Calculated properties

Crystal	Space group	System	Theory	Remark	Result	experiment
tetragonal AlKO4Si	I-4	biaxial ε∥ = -1.5%, (001) plane	PBEsol	-	calculated minimum direct energy gap 4.775 eV	-
H2MgF4	C2/m	-	r2SCAN+D3(BJ)	without LO-TO splitting	ω_max(Γ) 2567 cm⁻¹	-
Zr4N4BrClI2	Fmm2	-	PET-OMat-S+D3(BJ) (machine-learned potential)	-	volume per atom 22.2 Å³ per atom	-
Ag3CrF7	Cm	on the lattice of Ag3TiF7	PBEsol+DMFT	-	largest persistent d-electron local moment in the paramagnet 2.891 μB; largest equal-time local magnetic moment of any d shell 3.007 μB	-
Y3Cu2Au	P4/mmm	-	PET-OMat-S (machine-learned potential)	-	volume per atom 21.8 Å³ per atom	-
monoclinic Mg2Pd3Pt9Sc2	Cm	ordered Cm structure with 33% unlike-atom pairs	optB88-vdW	-	density of states within about 0.4 eV of the Fermi energy 0.771 states/eV per atom	-
trigonal F6NiTl2	P-3m1	-	PET-MAD-S 1.6 (machine-learned potential)	-	bulk modulus B 29 GPa	-
cubic CuTi3	Pm-3m	-	WC	-	density of states within about 0.2 eV of the Fermi energy 1.730 states/eV per atom; Fermi velocity averaged over the Fermi surface 1.600 10⁵ m/s	-
Ta2MoGe2Si4	C2	-	r2SCAN	-	calculated energy band gap 0.00 eV	-
Ni3GeS4	Pc	-	PBEsol+DMFT	-	largest persistent d-electron local moment in the paramagnet 0.341 μB; largest equal-time local magnetic moment of any d shell 1.067 μB; effective mass enhancement 1.825	-
hexagonal Al3InSe4	P6_3mc	-	rev-vdW-DF2	-	onset energy of strong light absorption (abs. coeff. 10/μm) 2.637 eV; 589 nm reflectivity 28.16 %; refractive index at 589 nm 3.258; imaginary part of the refractive index at 589 nm 0.092; refractive index at 193 nm 1.648; imaginary part of the refractive index at 193 nm 2.236	-
NbMo7	P4/mmm	+1.2% shear strain between [100] and [001]	r2SCAN	-	density of states within about 0.2 eV of the Fermi energy 0.508 states/eV per atom; strain energy Es 0.716 meV/atom; shear stress 1.227 GPa	-
orthorhombic AlCo2Rh2Ti2Zn	Fmm2	-	r2SCAN	-	heat of formation -0.61 eV/atom	-
hexagonal MnGe (manganese monogermanide)	P6/mmm	spin polarisation off	PBEsol	-	density of states within about 0.4 eV of the Fermi energy 1.480 states/eV per atom; energy difference ΔE with respect to the ferromagnetically initialised state 177.1 meV per Mn atom	-
orthorhombic CrOsW	Imma	-	PET-OMat-S (machine-learned potential)	-	bulk modulus B 292 GPa	-
tetragonal FeGaMnV	P4_222	-	SevenNet-0 (machine-learned potential)	-	bulk modulus B 179 GPa	-
CaCoAgSi2	I-4m2	-	SevenNet-0 (machine-learned potential)	-	min. optical phonon freq. at Γ (imag. as negative) 89.52 cm⁻¹	-
rhombohedral Li2Lu2Pd2SiSn	R3m	using the Li2Lu2Pd2SiGe cell parameters	HSE06	-	calculated minimum direct energy gap 1.200 eV; hole conductivity effective mass (directional harmonic mean) 0.206 m0	-
orthorhombic AgCaLaS2Se	Cmcm	-	PBEsol	-	calculated energy band gap 1.64 eV	-
HfRuGa2	Cmcm	-	PBEsol	-	volume per atom 16.0 Å³ per atom	-
tetragonal Au4Ca5Tl	P4/mmm	-	r2SCAN	-	heat of formation -0.76 eV/atom	-
rhombohedral CaCu4In2Sn	R-3m	-	BLYP	doubtful: it includes the strain energy of another functional's geometry	heat of formation 0.02 eV/atom	-
Y2Co5As2	P4/mmm	-	MS-PBEl	-	calculated energy band gap 0.00 eV	-
monoclinic Br6C6	P2_1/c	biaxial ε∥ = -0.75%, (100) plane	rVV10	-	hole conductivity effective mass (directional harmonic mean) 1.875 m0	-
cubic Ba4Bi3LiO12	Im-3m	+2% axial strain along [111] at fixed cross-section	HSE06	doubtful: two programs disagree under PBEsol	calculated energy band gap 1.99 eV	-
InS	Pnnm	+1% uniaxial strain along [001]	PBEsol	doubtful: it relaxed to a cell whose proportions differ from the given one's by over 8%	hole conductivity effective mass (directional harmonic mean) 0.307 m0; strain energy Es 0.395 meV/atom; uniaxial stress σ (positive in tension) 0.620 GPa	-
tetragonal CrN3Ti2	I4/mmm	-	OFR2	-	density of states within about 0.2 eV of the Fermi energy 0.355 states/eV per atom; spin polarisation near the Fermi level -19.32 %; max. atomic spin moment ms 2.266 μB	-
monoclinic C8H8N2O2	C2/c	pressure: 3 GPa	rVV10	doubtful	hole conductivity effective mass (directional harmonic mean) 2.661 m0	-
rhombohedral S2Se2Sn7Te3	R-3m	biaxial ε∥ = +2.4%, (0001) plane	PET-OMat-S (machine-learned potential)	-	strain energy Es 5.902 meV/atom; mean in-plane normal stress in the tension-positive convention 1.276 GPa	-
rhombohedral AlGa4N2Sb3	R3m	-	PBEsol	-	heat of formation 0.10 eV/atom	-
trigonal Hg2MgTe3	P-3m1	-	HSE06	-	calculated energy band gap 0.00 eV	-
orthorhombic ScNbO4 (scandium orthoniobate)	Cmmm	+1.6% uniaxial deformation along [100]	evGW0@r2SCAN	-	calculated minimum direct energy gap 3.879 eV	ScNbO4 (P2/c): optical gap 4.8 eV (from a fit with excitons, not a Tauc plot, at room temperature, by diffuse reflectance, on a powder)